Calculated properties

| formula | symmetry | case | functional | remark | result | expt. |
|---|---|---|---|---|---|---|
| Sc2Ir5SiB2 | P4/mbm, no. 127 | - | DFT (r2SCAN) | - | unit-cell edge length a 9.188 angstrom; lattice constant c 3.108 angstrom | a = 9.227, c = 3.069 Å (X-ray diffraction) |
| arsenic-substituted GaN in the wurtzite structure at an anion-site concentration of 2.08% | - | stress-free, Ga48N47As cell | DFT (LDA) | not checked against measurements | cell parameter a 3.169 angstrom; c 5.168 angstrom | - |
| Zr-doped zinc-blende AlN (12.5% of cation sites) with 4.17% compensating cation vacancies | - | stress-free, one quasi-random Al40Zr6N48 cell | DFT-PBEsol | not checked against measurements | cell parameter a 4.441 angstrom | - |
| C15 Al2Sc | Fd-3m | - | RPBE | - | unit-cell edge length a 7.648 angstrom | a = 7.58 Å (powder XRD) |
| rutile TiO2 with 1 Al for Ti and 1 interstitial H in 8 formula units | - | lowest arrangement found, (101) film clamped to the lattice of MoO2, space group P1, the ideal rutile cell's axes | r²SCAN+rVV10 | not checked against measurements; for one orientation of the dopants | lattice parameter along the a axis 4.701 angstrom; unit-cell edge length b 4.787 angstrom; lattice constant c 2.913 angstrom; volume per formula unit 32.73 Å³; maximum deviation from 90° of the angles between lattice vectors 2.6 degrees | - |
| rs-Al0.67Sc0.33N with 12.5 cation% Gd | - | stress-free, one quasi-random Al26Sc16Gd6N48 cell | DFT-PBEsol | not checked against measurements | cell parameter a 4.365 angstrom | - |
| wurtzite Al0.67Sc0.33N with 2.08% Ti on the cation sublattice and 2.08% C on the anion sublattice | - | stress-free, one quasi-random Al31Sc16TiCN47 cell | hybrid DFT (HSE06) | not checked against measurements | cell parameter a 3.274 angstrom; c 4.982 angstrom | - |
| Si-doped zinc-blende Al0.67Sc0.33N (12.5% of cation sites) with 4.17% compensating cation vacancies | - | stress-free, one quasi-random Al24Sc16Si6N48 cell | DFT-PBEsol | not checked against measurements | cell parameter a 4.515 angstrom | - |